DFT results

Task: estimate the rVV10 result for monoclinic ZrPtSb₂Br₂ in Pm.
Answer: density ρ 7.014 g/cm3, avg. NN distance rNN 2.700 Å, cell parameter a 6.138 Å, cell length b 3.702 Å, cell length c 7.218 Å and ∠(a, c) of the conventional cell 95.51 deg

Task: estimate the PBE result for tetragonal ScBiO₂Te in I4mm.
Answer: density ρ 7.358 g/cm3, avg. NN distance rNN 2.426 Å, cell parameter a 3.867 Å, cell length c 12.48 Å and average distance from the Te site to its 22 nearest neighbors 3.656 Å

Q: What does PBEsol give for monoclinic PtAu₃Sn₄ in P2/m?
A: The density ρ is 11.99 g/cm3, the avg. NN distance rNN is 2.773 Å, the cell parameter a is 5.603 Å, the cell length b is 4.246 Å, the cell length c is 7.339 Å and the ∠(a, c) of the conventional cell is 90.33 deg.

Q: What does PBE give for orthorhombic K₃RbSeTe₄ in Ima2?
A: The density ρ is 3.367 g/cm3, the avg. NN distance rNN is 3.083 Å, the cell parameter a is 10.37 Å, the cell length b is 10.30 Å and the cell length c is 14.62 Å.

Q: What does r2SCAN give for rhombohedral Hf₈C₅ in R3̄m?
A: The density ρ is 12.53 g/cm3, the avg. NN distance rNN is 2.267 Å, the cell parameter a is 6.543 Å, the cell length c is 15.95 Å and the first-shell ⟨d⟩ at the Hf site is 2.280 Å.

Q: What does PBE give for cubic YScO₃ in Pm3̄m?
A: The density ρ is 4.656 g/cm3, the avg. NN distance rNN is 2.175 Å, the cell parameter a is 4.018 Å and the smallest separation between any scandium atom and another atom is 2.009 Å.
When YScO3 (perovskite, Pnma) is measured, the density is 4.931 g/cm³ (from unit-cell volume).

Task: estimate the PBEsol result for tetragonal CdZnS₂ in P4̄m2.
Answer: density ρ 4.605 g/cm3, avg. NN distance rNN 2.380 Å, cell parameter a 3.928 Å, cell length c 5.654 Å and smallest separation between any cadmium atom and another atom 2.508 Å

Task: estimate the PBE result for monoclinic InAl₃O₆ in Pm.
Answer: density ρ 4.355 g/cm3, avg. NN distance rNN 1.847 Å, cell parameter a 5.637 Å, cell length b 3.018 Å, cell length c 6.720 Å and ∠(a, c) of the conventional cell 103.3 deg

Q: What does PBE+D3(BJ) give for GaS in Fm-3m?
A: The density ρ is 4.805 g/cm3, the avg. NN distance rNN is 2.601 Å, the cell parameter a is 5.201 Å and the smallest separation between any gallium atom and another atom is 2.601 Å.
Experiment gives GaS (hexagonal, P63/mmc) a density of 3.75 g/cm³.

Q: What does PBEsol give for B2 CoAl?
A: The density ρ is 6.357 g/cm3, the avg. NN distance rNN is 2.443 Å, the cell parameter a is 2.821 Å and the average distance from the Co site to its 8 nearest neighbors is 2.443 Å.
Experimentally, it has a density of 6.04 g/cm³ and a = 2.855 Å (CsCl type).

Q: What does PBEsol give for orthorhombic ZnGeN₂?
A: The density ρ is 6.053 g/cm3, the avg. NN distance rNN is 1.906 Å, the cell parameter a is 5.459 Å, the cell length b is 6.420 Å, the cell length c is 5.198 Å and the smallest separation between any zinc atom and another atom is 2.015 Å.
In the lab, ZnGeN2 (Pna21) shows a = 5.467, b = 6.446, c = 5.191 Å (powder XRD, on the paper's own axes).

Task: estimate the PBEsol result for orthorhombic KBiS₂ in Imma.
Answer: density ρ 5.055 g/cm3, avg. NN distance rNN 2.868 Å, cell parameter a 8.172 Å, cell length b 11.89 Å and cell length c 8.444 Å